Simulation summary

At the GGA-PBE level, MgBaS2 in R-3m shows an elastic Debye temperature of 282.6 K.

At the GGA-PBEsol level, Al8BC5 in R-3m (uniaxial [0001] strain of -1.6%) shows a volume of 12 Å³ per atom.

At the MACE-MPA-0 (machine-learned potential) level, SiGeO2S2 in Cmmm shows a shear modulus (Hill average) of 57.88 GPa and a Young's modulus (Hill average) of 143.7 GPa.

According to vdW-DF-cx, a two-dimensional crystal of GaSBr (+1% equibiaxial in-plane strain) (remark: doubtful) has a mean electron effective mass of 0.66 electron masses.

At the AM05 level, ordered Sn0.1Si0.4Ge0.5 in I-4 (remark: doubtful) shows a mean electron effective mass of 0.27 electron masses.

According to GGA-PBE, zinc-blende Si0.5Ge0.5 (-1.5% equibiaxial strain in (001)) has an energy relative to the unstrained cell of 4.628 meV/atom and a mean in-plane stress, positive in tension of -2.292 GPa.

According to GGA-PBE, Ag2S in Cmcm (-2.4% biaxial strain in the (001) plane, other dimensions held) has a theoretical band gap of 1.1 eV. In experiments on unstrained Ag2S (P21/c), the band gap is 1.1 eV (approximate).

At the GGA-PBEsol level, TaSiC2 in P6_3mc shows a formation energy of 0.1 eV per atom.

At the LDA (VWN) level, cubic Laves phase Ir2Y (-1% equibiaxial strain in (001)) shows a density of states within about 0.2 eV of the Fermi level of 0.594 states/eV per atom.

According to GGA-PBEsol, Ti3SnPb2O9 in P-3m1 (remark: doubtful) has a mean electron effective mass of 0.65 electron masses.

According to GGA-PBEsol, InGa2C2 in I4/mmm has a volume of 13 Å³ per atom.

According to HSE06@PBE, thallium(I) chloride (TlCl) in Cmcm has a theoretical smallest direct gap of 2.903 eV. Measurements on TlCl (CsCl structure, Pm-3m) find a smallest direct gap of 3.41 eV (4.2 K, X6+ to X6-).

According to GGA-PBE, Co2CrFe3O8 in R-3m (-0.75% biaxial strain in the (0001) plane) has a strain normal to the (0001) plane of 0.619 %.

According to MACE-MPA-0 (machine-learned potential), Ag5PS4Cl2 in Amm2 has a volume of 23 Å³ per atom. Experimentally, Ag5PS4Cl2 (Amm2) has a volume of 21.53 Å³/atom (diffraction).

According to GGA-PBEsol, SnSi6Ge7 in R3 (+1.6% equibiaxial strain in (0001)) has an energy relative to the unstrained cell of 6.075 meV/atom and a mean in-plane stress, positive in tension of 2.713 GPa.

According to PET-OMat-S (machine-learned potential), Co2NiSi in Fm-3m has a formation energy of -0.3 eV per atom.

At the MACE-MPA-0 (machine-learned potential) level, AlCuNi in Cm (+2.4% uniaxial deformation along [001], cell otherwise fixed) shows an energy relative to the unstrained cell of 4.707 meV/atom and a uniaxial stress, positive in tension of 4.906 GPa.

According to LAK, HfSiGe2 in R3m (remark: doubtful: it includes the strain energy of another functional's geometry) has a formation energy of 0.4 eV per atom.

At the GGA-PBEsol level, FeCo in Cmmm (+1% uniaxial deformation along [001], cell otherwise fixed) (remark: doubtful) shows a net magnetic moment of 2.1 μB per atom. In experiments on unstrained FeCo (CsCl type (B2), Pm-3m), the saturation moment per atom is 2.35 μB (atomically ordered).

At the GGA-PBEsol level, CsSnI2Br perovskite in P4/mmm (+0.75% uniaxial strain along [100]) shows a lattice constant c of 5.747 Å, a density of 4.398 g/cm³, a mean distance to the nearest neighbour of 3.233 Å, a shortest distance from Br to its first shell of neighbours of 2.874 Å, a longest distance from Br to its first shell of neighbours of 2.874 Å and a mean transverse strain of -0.074 %.

At the HSE06@PBE level, a two-dimensional crystal of ordered WS0.5Se1.5 (uniaxial strain of +3% in the sheet plane, transverse to the shortest primitive vector) shows a theoretical smallest direct gap of 1.920 eV.

According to GGA-PBEsol, Pb3ZrTi2O9 in Pmm2 (+2% biaxial strain in the (001) plane) (remark: doubtful) has a hole mass (harmonic mean over directions) of 0.530 m_e.

According to SevenNet-l3i5+D3(BJ) (machine-learned potential), SnPt2S6 in P-31m has an elastic constant C44 of 10.89 GPa and a Poisson's ratio (Hill average) of 0.289.

At the PBE0@PBE level, ordered In0.125Ga0.875Te0.375Se0.625 in P3m1 (+1.12% [11-20]/[0001] shear strain) shows a theoretical smallest direct gap of 1.448 eV.

According to MACE-MPA-0 (machine-learned potential), Co3Ni2Si10 in C2/m has a volume of 13 Å³ per atom.

At the WC level, Cd2AsCl in R3m (+0.8% equibiaxial strain in (0001)) (remark: without LO-TO splitting) shows a highest zone-center phonon frequency of 207 cm⁻¹.

According to r²SCAN, TiSnSr2O6 in I4/m has a volume of 13 Å³ per atom.

According to WC, beta′-ZnAg has a volume of 15 Å³ per atom. As measured, it has a volume of 15.72 Å³/atom (diffraction).

According to PET-OMat-S (machine-learned potential), aluminum nitride (AlN) (uniaxial [0001] strain of -1%) has a lowest optical phonon at the zone centre (negative if imaginary) of 234.3 cm⁻¹.

According to r²SCAN, TiSiC2 in P3m1 has a density of 3.546 g/cm³, a mean distance to the nearest neighbour of 1.938 Å, a lattice constant a of 3.184 Å, a lattice constant c of 21.34 Å and a mean distance from the Ti site to its 4 nearest neighbours of 2.015 Å.

At the GGA-PBE level, Sn2SeTe in R-3m shows a volume of 30 Å³ per atom.

According to GGA-PBEsol, NbTaC in P3m1 (+1.5% equibiaxial strain in (11-20)) has a strain normal to the (11-20) plane of -0.935 %.